At the PET-MAD-S 1.6 (machine-learned potential) level, Li4Sr4Bi3Sb (#107) shows a volume of 28.9 Å³/atom. At the DFT (r2SCAN) level, AlGaN2 (P3m1) shows a volume of 10.9 Å³/atom. At the SevenNet-0 (machine-learned potential) level, TiIrNi2Ge2 (P4mm) shows a volume of 13.8 Å³/atom. According to SevenNet-l3i5 (machine-learned potential), Mo2Co3Si4 (#44) has a volume of 13.8 Å³/atom. According to MS1, CeS2 (Fm-3m) has a volume of 23.5 Å³/atom. In the lab, CeS2 (Pnma) shows a volume of 22.42 Å³/atom (diffraction). At the DFT (r2SCAN) level, Sc5CoAg4 (#123) shows a volume of 19.1 Å³/atom. At the DFT (r2SCAN) level, Ta4NbPt (Amm2) shows a volume of 17.4 Å³/atom. At the r2SCAN+D3(BJ)-ATM level, Sr3Cd2P4 (#12) shows a volume of 24.5 Å³/atom. At the DFT (r2SCAN) level, Pd3CuGa2 (#72) shows a volume of 14.6 Å³/atom. At the DFT (r2SCAN) level, CsLiCl2 (#129) shows a volume of 28.5 Å³/atom. According to MACE-MPA-0+D3(BJ) (machine-learned potential), lead metastannate (PbSnO3) (#99) has a volume of 14.0 Å³/atom. As measured, PbSnO3 (Fd-3m) has a volume of 15.39 Å³/atom (diffraction). According to DFT (PBEsol), SrCo2N2 (#140) has a volume of 14.7 Å³/atom.